Computed values

Ba3La3InO9 (R3); PBEsol; formation energy from the elements -2.85 eV per atom
NbCr3CN3 (P3m1); WC; density of electronic states g(E) within roughly 0.2 eV on either side of the Fermi level 0.448 states/eV per atom
SeO2 (P21); LDA (remark: doubtful: it includes the strain energy of another functional's geometry); formation energy from the elements -0.89 eV per atom; vs experiment: SeO2 (P42/mbc): formation enthalpy = -225.4 kJ/mol (298 K)
Sr2SnZr3O9 (P4/mmm); MACE-MPA-0 (machine-learned potential); formation energy from the elements -3.04 eV per atom
CdCoF5 (Immm), spins ferromagnetic; PBEsol; average volume per atom 14.1 Å³/atom
USb2 (Pnma); HSE06; density of electronic states g(E) within roughly 0.4 eV on either side of the Fermi level 0.315 states/eV per atom; largest local magnetic moment (spin contribution) 2.025 μB; vs experiment: USb2 (P4/nmm): ordered moment = 1.9 μB (single crystal, for U, elastic neutron scattering)
MnRu4Si3 (I4/mmm), on the lattice of MnRu4Ge3; PBEsol; mean nearest-neighbour distance 2.548 Å; average distance from the Si site to its first coordination shell 2.712 Å
HfVN2 (Pmmn); PET-OMat-S (machine-learned potential) (remark: not the ground state); formation energy from the elements -1.40 eV per atom
Cu2TiSe2Te (Imm2), +3% biaxial strain in the (001) plane; HSE06; unit-cell edge length a 4.224 Å; b-axis lattice constant 12.16 Å; length of lattice vector c 5.652 Å; density 5.269 g/cc; mean nearest-neighbour distance 2.443 Å; shortest Cu nearest-neighbour distance 2.454 Å
AuAgCo2In2 (P3m1); PBEsol; density of electronic states g(E) within roughly 0.2 eV on either side of the Fermi level 0.802 states/eV per atom; spin polarisation of the electronic states near the Fermi level -40.37 %; largest local magnetic moment (spin contribution) 0.977 μB
RuCoCuAl (P4mm), +3% shear strain between [001] and [110]; PBEsol+DMFT; theoretical energy gap 0.00 eV
ZrScGa4 (P6/mmm); r²SCAN-L (remark: doubtful: it includes the strain energy of another functional's geometry); formation energy from the elements -0.50 eV per atom
BaReF6 (R-3); vdW-DF (remark: doubtful); electron effective mass 3.67 mₑ
MgSiCo2 (Fm-3m); r2SCAN; elastic stiffness c44 123.3 GPa; Poisson's ratio (Hill) 0.254; polycrystalline P-wave velocity 7.290 km s⁻¹; isotropic aggregate VS 4.184 km s⁻¹; θD from elastic constants 618.9 K
MgSn2O3 (C2/m), -2% biaxial strain in the (001) plane; LDA; hole conductivity effective mass (directional harmonic mean) 0.996 mₑ
Mo2Ru3 (P3m1), at 8 GPa; PBEsol; density of electronic states g(E) within roughly 0.2 eV on either side of the Fermi level 0.876 states/eV per atom
NaAgSe (Cmme); N12; θD from elastic constants 126.5 K
C5H6N2O4 (P-1); HSE06+D3; theoretical energy gap 4.96 eV
Na4Li4HfZrO8 (P-1); HSE06+BSE; binding energy of the first direct exciton 0.753 eV; index of refraction n at a wavelength of 589 nm accounting for electron-hole attraction 1.914
MgCd3S4 (R-3m); r2SCAN; theoretical Eg (direct) 1.304 eV
YPt7 (Fm-3m); WC (remark: doubtful); density of electronic states g(E) within roughly 0.2 eV on either side of the Fermi level 1.024 states/eV per atom
IrPtCuAl3 (Pmm2); PET-OMat-S (machine-learned potential); formation energy from the elements -0.22 eV per atom
TiNiAl4 (F222); PBEsol; density of electronic states g(E) within roughly 0.4 eV on either side of the Fermi level 0.749 states/eV per atom
Mg3Sn2ZnO6 (P4mm); r²SCAN+D3(BJ); electron effective mass 0.34 mₑ